Calculated properties

According to r2SCAN, NiAgRb₂F₆ in Fm-3m, no. 225 has a formation energy of -2.37 eV per atom.
At the PBEsol level, SnInNi in R3m, no. 160 shows a density of states within about 0.2 eV of the Fermi level of 0.590 states/eV per atom and a mean Fermi velocity of 6.160 10⁵ m/s.
At the r2SCAN level, Ba2BiSbO6 in R-3 (+1% biaxial strain in the (0001) plane) shows a volume of 15.9 Å³ per atom. In experiments on unstrained Ba2BiSbO6 (R-3), the volume is 15.66 Å³/atom (diffraction).
According to HSE06, AuRb₄I₂Cl in Cmmm, no. 65 has an energy relative to the P2/m order of 9.296 meV/atom.
At the PBEsol level, half-Heusler MnNiSb (+2.25% biaxial strain in (001), no Poisson relaxation) shows a density of states within about 0.2 eV of the Fermi level of 0.257 states/eV per atom, a mean Fermi velocity of 7.851 10⁵ m/s, a spin polarisation near the Fermi level of 93.98 %, a largest spin moment on one atom of 3.668 μB, an energy relative to the unstrained cell of 13.68 meV/atom and a mean in-plane stress, positive in tension of 5.664 GPa. Experiment gives unstrained MnNiSb (F-43m) an ordered moment of 3.85 μB (for Mn, XMCD sum rules).
At the DD-r²SCANH level, CIN in Pmmn shows a calculated band gap of 7.18 eV.
According to rev-vdW-DF2, InScSeTe₂ in R-3m, no. 166 has a calculated band gap of 0.00 eV.
At the PBEsol+SOC level, Cu₄Ti₃ in I4/mmm, no. 139 (biaxially strained by +1.2% in the (001) plane) shows a magnetic moment of 0.05 μB per atom.
At the PBEsol+DMFT level, Al₂RuCuCo₄ in Cmmm, no. 65 shows a largest lasting moment of a d shell in the paramagnet of 0.460 μB, a largest instantaneous moment of a d shell of 1.521 μB and a mass enhancement of the quasiparticles of 1.734.
At the BEEF-vdW level, NiLaMg₂Ba in P4/mmm, no. 123 shows a calculated band gap of 0.00 eV.
At the PBEsol level, Al₅Ni₃RhRu in P4mm, no. 99 shows a formation energy of -0.76 eV per atom.
According to vdW-DF-cx, ordered As₂Se₀.₂₅S₁.₂₅Te₁.₅ in Pm, no. 6 (remark: doubtful: it includes the strain energy of another functional's geometry) has a formation energy of -0.11 eV per atom.
According to rMS-RPBEl, HgCaRb₂F₆ in Fm-3m, no. 225 has a formation energy of -2.55 eV per atom.
At the PBEsol level, GaScAg₄B₂S₈ in C2, no. 5 shows a calculated smallest direct gap of 1.828 eV.
At the r2SCAN level, SnPb₂S₃ in Pmmn, no. 59 (biaxially strained by +1% in the (001) plane) shows a calculated band gap of 0.84 eV.
According to r2SCAN, Ti9Al3C2N in P-3m1 has a lattice constant a of 5.871 Å, a lattice constant c of 7.192 Å, a density of 4.252 g/cm³, a mean distance to the nearest neighbour of 2.244 Å, a shortest distance from N to its first shell of neighbours of 2.065 Å and a longest distance from N to its first shell of neighbours of 2.065 Å.
At the HSE06 level, Zr2Ti2Fe2As3 in P1 (remark: doubtful: it includes the strain energy of another functional's geometry) shows an energy relative to the Amm2 order of 8.983 meV/atom.
At the MS-PBEl level, Al₃Rh₄Mg in Cmmm, no. 65 (biaxially strained by +0.5% in the (001) plane) shows a density of states within about 0.2 eV of the Fermi level of 0.173 states/eV per atom.
At the DD-RSH-CAM level, ordered Mg₀.₅Zn₀.₅O in R3m, no. 160 shows a calculated band gap of 5.21 eV. Experiment gives Mg0.5Zn0.5O (alloy, P63mc) a band gap of 4.5 eV (film).
According to PET-MAD-S 1.6+D3(BJ) (machine-learned potential), ZrPdSi in Pnma (at 2 GPa) has a volume of 16.0 Å³ per atom.
At the HSE06 level, ordered Sn₁.₅Si₁.₅P₄ in Pm, no. 6 shows a calculated band gap of 0.00 eV.
According to r²SCAN50, Mo₂CdCaO₈ in I-4, no. 82 (at the lattice parameters of SrCaMo₂O₈) has a calculated band gap of 7.34 eV.
According to LDA, AlIrCoTi in P4₂22, no. 93 (remark: doubtful: it includes the strain energy of another functional's geometry) has a formation energy of -0.76 eV per atom.
At the rev-vdW-DF2 level, SnPb₃S₄ in Pmm2, no. 25 (under uniaxial strain of +2.4% in the [010] direction) shows a volume of 26.3 Å³ per atom.
At the HSE06 level, tetragonal TiCaO₃ shows a lattice constant a of 5.357 Å, a lattice constant c of 7.747 Å, a density of 4.062 g/cm³, a mean distance to the nearest neighbour of 2.037 Å, a shortest distance from Ca to its first shell of neighbours of 2.430 Å and a longest distance from Ca to its first shell of neighbours of 2.678 Å. Measurements on it find a = 5.498, c = 7.783 Å (tetragonal I4/mcm, high-temperature phase, above 1498 K transition). Measurements on TiCaO3 (orthorhombic perovskite, Pnma) find a density of 4.03 g/cm³.
At the MACE-MPA-0 (machine-learned potential) level, Au₂SrBa₃O in C2/m, no. 12 (under uniaxial strain of -1% in the [010] direction) shows a volume of 33.2 Å³ per atom.
According to LDA, GeCl₃F₃Si in C2/m, no. 12 (at 4 gigapascals) has an electron effective mass of 0.80 electron masses.
At the HSE06 level, ZnMgSe2 in Cm (Cm order) shows a calculated band gap of 2.86 eV.
At the r2SCAN level, In₅Co₄Fe in P4/mmm, no. 123 (under uniaxial strain of +1.6% in the [110] direction) shows a magnetic moment of 0.57 μB per atom.
At the PBEsol level, Nb2WReS8 in Pmm2 shows a density of states within about 0.4 eV of the Fermi level of 0.461 states/eV per atom.
At the r2SCAN level, AgHF₂ in P6₃/mmc, no. 194 (biaxially strained by +2.4% in the (0001) plane) (remark: doubtful) shows a hole mass (harmonic mean over directions) of 4.896 m_e.
According to r²SCAN-L, VTaO₄ in Pmc2₁, no. 26 has a largest spin moment on one atom of 1.795 μB.